Computed values

HSEsol run on rhombohedral BiFeO3 [R3c] (remark: in its own antiferromagnetic order) finished: magnetization M = 0.00 μ_B/atom; vs measured: BiFeO3 (perovskite): saturation moment per atom = 0.01 μB (in a saturating field, 5 K, weak ferromagnetism of canted antiferromagnet, epitaxial film, SQUID magnetometry)
B3LYP run on CaSi2B2O8 [Pnma] finished: E_form = -2.99 eV per atom
BLYP run on LiV3O8 [P21/m] finished: E_form = -2.45 eV per atom
DFT (LDA) run on Zn2PN3 [Cmc21] finished: calculated VBM–CBM gap = 2.95 eV; vs measured: band gap = 3.7 eV (powder, diffuse reflectance)
PBE0 run on NaMnF3 [Pnma] finished: volume per atom = 12.8 Å³/atom; vs measured: volume = 12.76 Å³/atom (diffraction)
OFR2 run on B2 CoAl finished: C33 = 337 GPa, C44 = 159 GPa, C66 = 159 GPa
r2SCANh run on Ti2CS MAX phase finished: bulk elastic modulus = 195 GPa; vs measured: bulk modulus = 191 GPa (powder, 298 K, high-pressure XRD)
revPBE+D3 run on HgCr2S4 [Fd-3m] (remark: D3 may have made this false) finished: E_form = -0.76 eV per atom